| Compound | Symmetry | Case | Method | Remark | Result | measured |
|---|---|---|---|---|---|---|
| monoclinic ordered Hf$_{0.5}$Zr$_{0.5}$SnS$_{4}$ | C2/m | - | PBEsol | - | average volume per atom 23.0 Å³/atom | - |
| tetragonal Br2 Cl4 Cs2 Po1 | I4/mmm | - | r2SCAN | - | relative permittivity ε$_{r}$ (electronic contribution, averaged over directions) 3.201; n$_{avg}$ (long-wavelength limit, mean over directions) 1.789; optical birefringence (extraordinary minus ordinary) 0.077 | - |
| half-Heusler CuMgBi | - | - | PBEsol | - | E$_{f}$ -0.13 eV per atom | - |
| LuZn2In | Fm-3m | - | PET-OMat-S (machine-learned potential) | without LO-TO splitting | highest-frequency Γ mode without LO–TO splitting 145 cm⁻¹ | - |
| tetragonal Ca1 Cu2 Si1 Te4 | I$\bar{4}$2m | - | r2SCAN+D4 | - | lowest optical-branch frequency at the BZ center (negative for an imaginary mode) 25.11 cm⁻¹; relative permittivity ε$_{r}$ (electronic contribution, averaged over directions) 8.546; n$_{avg}$ (long-wavelength limit, mean over directions) 2.923 | - |
| Ba2Pd2Si3Ge3 | C2 | - | PBEsol | - | polycrystalline longitudinal elastic wave velocity v$_{l}$ 4.790 km/s; polycrystalline shear wave velocity 2.697 km/s; Debye temperature derived from elastic moduli 328.4 K | - |
| monoclinic Bi1 Ca1 F8 Sb1 | Cm | - | LDA | doubtful: it includes the strain energy of another functional's geometry | E$_{f}$ -2.97 eV per atom | - |
| tetragonal intermetallic Ti$_{2}$V$_{2}$Mn | I4/mmm | - | r2SCAN | - | calculated energy gap 0.00 eV | - |
| trigonal barium vanadium bismuth oxide (BaVBiO$_{6}$) | P312 | - | PBEsol+U | - | average volume per atom 15.6 Å³/atom | - |
| tetragonal beryllium selenide (BeSe) | P4$_{2}$/mnm | - | PBEsol | without LO-TO splitting | highest-frequency Γ mode without LO–TO splitting 569 cm⁻¹ | BeSe (F-43m): highest zone-centre phonon = 501 cm⁻¹ (film, Raman scattering) |
| orthorhombic barium magnesium zinc selenide (BaMgZnSe$_{3}$) | Cmcm | - | r2SCAN | - | CBM effective mass 0.39 m₀ | - |
| rhombohedral intermetallic Ir$_{2}$Ag$_{3}$ | R$\bar{3}$m | - | PBEsol | - | average volume per atom 15.4 Å³/atom | - |
| tetragonal ordered SrMnSn$_{0.75}$Ge$_{0.25}$ | I4mm | - | r2SCAN | not the ground state; doubtful | E$_{f}$ -0.48 eV per atom | - |
| trigonal intermetallic Ni$_{2}$AgCuIn$_{2}$ | P3m1 | (11$\bar{2}$0) in-plane biaxial strain of -3% | HSE06 | doubtful | strain energy 16.89 meV/atom | - |
| rhombohedral ordered Cd$_{0.75}$Hg$_{0.25}$Se$_{0.25}$Te$_{0.75}$ | R3m | - | PBEsol | - | Hill-averaged shear modulus G$_{H}$ 14.10 GPa; modulus of elasticity (Hill average) 38.16 GPa; C$_{11}$ 66.52 GPa; C$_{12}$ 33.96 GPa; C$_{13}$ 29.64 GPa; C$_{33}$ 69.79 GPa | - |
| orthorhombic intermetallic Hf$_{6}$Sc$_{2}$In | Immm | - | r2SCAN+SOC | doubtful: it includes the strain energy of another functional's geometry | enthalpy of mixing ΔH$_{mix}$ from the I4/mmm end members Sc$_{8}$In and Hf$_{8}$In 27.60 meV/atom | - |